DFT results

Crystal	Space group	Case	Functional	Remark	Result	observed
GeSi3	R3m	-	PBEsol	-	minimum optical phonon frequency ω_min at the Γ point (imaginary modes negative) 90.57 cm-1	-
Ge1 Si1 W1	I4mm	-	LDA (VWN)	-	N(E) within ~0.2 eV of EF 0.168 states/eV per atom; Fermi velocity averaged over the Fermi surface 4.857 10⁵ m/s	-
C1 N3 Zr4	Cmmm	-	SCAN	-	N(E) within ~0.2 eV of EF 0.276 states/eV per atom	-
Pd2SeTe	P-6m2	+1% biaxial strain in the (0001) plane	PBE+SOC	-	N(E) within ~0.2 eV of EF 0.567 states/eV per atom	-
Cd1 Pb1 S1 Se1	R3m	-	PBEsol	-	directional harmonic mean hole mass ⟨1/mh*⟩⁻¹ 0.457 m₀	-
EuTiO3	Pm-3m	-1% uniaxial strain along [110]	CHGNet 0.3.0 (machine-learned potential)	-	atomic volume 12.2 Å³/atom	unstrained EuTiO3 (Pm-3m): volume = 11.91 Å³/atom (diffraction)
rock-salt ZnO	Fm-3m	-	PBE+D3(BJ)	-	atomic volume 9.9 Å³/atom	ZnO (P63mc): volume = 11.90 Å³/atom (298 K, diffraction)
Bi2 Ni1 O6 Sn1	R3	-	PBEsol	-	electron band mass 1.14 m₀	-
N4 Si1 Zr2	Fd-3m	-	MACE-MPA-0 (machine-learned potential)	-	K0 231 GPa	-
Cr1 Cu1 Te2	P-4m2	+2% [100] uniaxial strain, lateral dimensions fixed	PBEsol	-	magnetic moment per atom 0.75 μ_B/atom	-
TiS (titanium(II) sulfide)	P-6m2	-	PBEsol	without LO-TO splitting	highest phonon wavenumber at q = 0 (without LO–TO splitting) 388 cm-1	-
Cs2SiCl2F4	I4/mmm	-	HSE06@PBE	-	theoretical direct band gap 6.991 eV	-